DFT results

[HISS] WCoNi₂Ge₂ (space group P4mm): theoretical band gap = 0.00 eV
[HSE06] PtNi₇ (space group P-6m2), +1.5% uniaxial strain parallel to [11-20] (remark: doubtful: the cell isn't fully relaxed): theoretical band gap = 0.00 eV
[v2-sregTM] Cs₃O₄F (space group I4/mmm), same cell size and shape as Rb₃O₄F: theoretical band gap = 0.00 eV
[HSE06] Sc₂TiCu (space group P4/mmm): theoretical band gap = 0.00 eV
[HSE06+D3(BJ)] TiSn₃S₈ (space group P3m1): theoretical band gap = 1.39 eV
[PBEsol] Zr2TiCo3Cu6 (space group Fmmm), +1.6% biaxial strain in the (001) plane, other dimensions held: theoretical band gap = 0.00 eV
[PBEsol] Mn₅Ni (space group Amm2), +3% uniaxial strain parallel to [010]: theoretical band gap = 0.00 eV
[HSE06] HfO₂ (hafnium oxide) (space group Pa-3): theoretical band gap = 5.51 eV [observed: HfO2 (phase not stated): band gap = 5.68 eV]
[r2SCAN+D3(BJ)+SOC] C2H6Cl5SeTa (space group Cmc21): theoretical band gap = 2.47 eV
[SCAN0] Hf3ZrS8 (space group R-3m), +2.4% uniaxial strain along [1-100] (remark: doubtful: the step to a band edge, which was taken from another method's bands, may not hold here): theoretical band gap = 2.69 eV
[HSE06] TeS (space group P63/mmc): theoretical band gap = 0.00 eV
[evGW0@r2SCAN] PdSeBr (space group C2/m): theoretical band gap = 1.78 eV
[HSE06] PtGe₄S₂Te₃ (space group Cm): theoretical band gap = 0.00 eV
[HSE06] SrRhIrGe₂ (space group I-4m2), biaxially strained by +1.5% in the (110) plane: theoretical band gap = 0.00 eV
[LDA] Hg₃Zn₅S₆Se₂ (space group P3m1), biaxially strained by +1.6% in the (0001) plane: theoretical band gap = 0.00 eV
[PBE0] WCl₃Br (space group C2/m), pressure: 2 GPa: theoretical band gap = 1.65 eV
[HSE06] Sr₂HfZrP₄ (space group P-1): theoretical band gap = 0.00 eV
[OFR2] Pt₃Al (space group Pmmn): theoretical band gap = 0.00 eV
[PBEsol] Ni₂Fe₂Co₂Pd (space group Cm), R3m ordering, 0% unlike pairs: theoretical band gap = 0.00 eV
[SOGGA] Bi₂AsSe₂ (space group C2/m), same cell size and shape as Sb₂AsSe₂: theoretical band gap = 0.00 eV
[rVV10] C₈H₂₆Al₂N₄ (space group P-1), biaxially strained by +2% in the (001) plane: theoretical band gap = 3.50 eV
[HSE06] coesite (silica) (space group C2/c), biaxially strained by -2% in the (100) plane: theoretical band gap = 7.76 eV [observed: unstrained SiO2 (quartz, P3121): band gap = 9.0 eV (approximate)]
[PBEsol] Hf₂RuPdP₂ (space group Cm): theoretical band gap = 0.66 eV
[HSE06] Sn₄Se₃SC₄N₄F₄ (space group Pm), biaxially strained by -0.75% in the (001) plane: theoretical band gap = 3.33 eV
[HSE06] Hf₃Pt₂NiSi₃ (space group Imm2): theoretical band gap = 1.20 eV
[M06-HF] C18H4I4N4S4 (space group P-1), at 2 GPa: theoretical band gap = 6.98 eV
[HSEsol] LuInSn2 (space group P4/nmm), +3% shear strain between [110] and [001]: theoretical band gap = 0.00 eV
[r2SCAN] LaYNi4Ga2 (space group P-6m2), +1.2% biaxial strain in the (0001) plane: theoretical band gap = 0.00 eV
[LDA+SOC] VCrIr₆ (space group P4/mmm): theoretical band gap = 0.00 eV
[GW (G₀W₀@PBE)] alpha-lithium nitride, biaxially strained by +2.4% in the (0001) plane: theoretical band gap = 1.67 eV [observed: unstrained Li3N (hexagonal alpha-Li3N, P6/mmm): band gap = 2.18 eV (single crystal, optical measurement)]
[HSE06] GeSb₄Se₇ (space group P-3m1): theoretical band gap = 0.37 eV
[HSE06] In₄AlP₂Sb₃ (space group C2), strained +3.6% in shear between [001] and [010]: theoretical band gap = 0.89 eV